Within DFT (r2SCAN), a Ni-for-Co substitution (site 6 of 7) in Co-Cu compound Co7Cu3 (Amm2) (doped with 14.3% nickel) is found to have a density of states within about 0.4 eV of the Fermi level of 0.752 states/eV per atom, a spin polarisation near the Fermi level of -62.04 %, a net spin moment of the cell of 11.32 μB and a largest spin moment on one atom of 1.966 μB. A (10-10)-oriented surface of silver(I) chloride (P6_3mc) (thickness t = 3.6 Å) was studied in DFT-PBEsol, where its surface energy equals 0.12 J/m2. A (11-20)-oriented surface of calcium nitride fluoride (R-3m) (thickness t = 5.3 Å) was studied in PBE+D3 (remark: doubtful: it includes the strain energy of another functional's geometry), where its surface energy equals 1.50 J/m2. A two-dimensional structure of zirconium tin telluride ZrSnTe4 (P2/m) (number of layers: 2) was studied in r²SCAN+rVV10, where its work function equals 5.39 eV. Within LAK, Sc substituting for Nb in NbMoSe3Te (P3m1) (1 in 4) (remark: doubtful: the average over energy may be far from the value at the Fermi level itself, and can even change the other way) is found to have a density of states within about 0.4 eV of the Fermi level of 0.273 states/eV per atom. The neutral Hf vacancy in a sheet of HfZrN2Cl2 (24-atom simulation cell) was studied in DFT-PBEsol, where its height between the outermost atoms equals 6.245 Å, its mean outward shift of the defect site's first shell of neighbours equals 0.119 Å and its largest shift of a host atom equals 0.151 Å. Within DFT (r2SCAN), a Ta-for-Ti substitution (next to 4 Ge, 2 Si and 6 Ti) in TiVSiGe (Pmm2) (1 in every 8 substituted) is found to have a substitution energy of 0.61 eV. Within DFT-PBEsol, a (11-20)-oriented surface of hexagonal delafossite copper scandium oxide (thickness t = 4.8 Å) is found to have an ionization energy of 4.18 eV. Within PW91, the (110) surface of TaC (F-43m) (10.1 Å film) is found to have a work function of 4.07 eV. In experiments on TaC (Fm-3m), the work function is 3.8 eV. Within DFT-PBE, a (001)-oriented surface of Ta3Ge4Si2 (C222) (thickness t = 20.0 Å) is found to have a density of states within about 0.2 eV of the Fermi level of 0.551 states/eV per atom. copper chromium disulfide (R3m) was studied in DFT-PBEsol, where its lattice constant a equals 3.461 Å, its lattice constant c equals 18.11 Å, its density equals 4.764 g/cm³, its mean distance to the nearest neighbour equals 2.257 Å and its shortest distance between two atoms equals 2.176 Å. Measurements on it find a = 3.481, c = 18.697 Å (300 K, diffraction). Within DFT-PBEsol, cubic aluminum arsenide is found to have a longitudinal speed of sound in a polycrystal of 5.820 km/s, a transverse speed of sound in a polycrystal of 3.267 km/s and an elastic Debye temperature of 380.8 K. In the lab, it shows a longitudinal speed of sound of 5.7 km/s (approximate, derived from GaAs/AlAs superlattice line frequencies with elastic model, along growth axis, Raman folded acoustic phonons) and a Debye temperature of 417 K (sphalerite). A (100)-oriented surface of sodium aluminum germanide NaAlGe (P4/nmm) (thickness t = 6.2 Å) was studied in DFT-PBEsol, where its density of states within about 0.2 eV of the Fermi level equals 0.323 states/eV per atom. Within DFT (r2SCAN), the hafnium titanium carbide HfTi2C3 (P-3m1) is found to have a lattice constant a of 3.145 Å and a lattice constant c of 7.673 Å. the strontium tin lead oxide Sr2SnPbO6 (Fm-3m) was studied in MACE-MPA-0 (machine-learned potential), where its formation energy equals -2.05 eV/atom. Within DFT (LDA), the magnesium zinc cadmium telluride Mg3Zn2CdTe6 (P31m) (remark: doubtful: it includes the strain energy of another functional's geometry) is found to have a formation energy of -0.59 eV/atom.